DFT results

1. intermetallic Zr5Pd2Au8Zn5 (I4/mmm): PBE volume 17.9 Å³ per atom
2. gadolinium yttrium hydride GdY2H4 (R-3m): r2SCAN volume 15.0 Å³ per atom
3. scandium indium iodide ScIn2I7 (P1): r2SCAN+rVV10 volume 44.5 Å³ per atom
4. Na2S (Pnma): r2SCAN+rVV10 volume 20.8 Å³ per atom; vs measured: Na2S (Fm-3m): volume = 23.39 Å³/atom (diffraction)
5. intermetallic La2Pd6Cu11 (R-3m): r2SCAN volume 14.9 Å³ per atom
6. caesium dicyanamide (P1): PBEsol volume 17.8 Å³ per atom
7. thulium aluminum silicide Tm5Al2Si (Cmcm): r2SCAN volume 24.9 Å³ per atom
8. silver iron selenide AgFeSe2 (R3m): r2SCAN+rVV10 volume 23.8 Å³ per atom
9. YNiF7 (P21): r2SCAN volume 12.7 Å³ per atom
10. AuCu3-type Ir3U: r2SCAN volume 16.4 Å³ per atom; vs measured: volume = 16.28 Å³/atom (diffraction)
11. nickel aluminum oxide Ni2AlO4 (Fd-3m): r2SCAN volume 9.5 Å³ per atom
12. intermetallic Li2Pd (Fm-3m): optB86b-vdW volume 17.6 Å³ per atom; vs measured: Li2Pd (P6/mmm): volume = 14.02 Å³/atom (diffraction)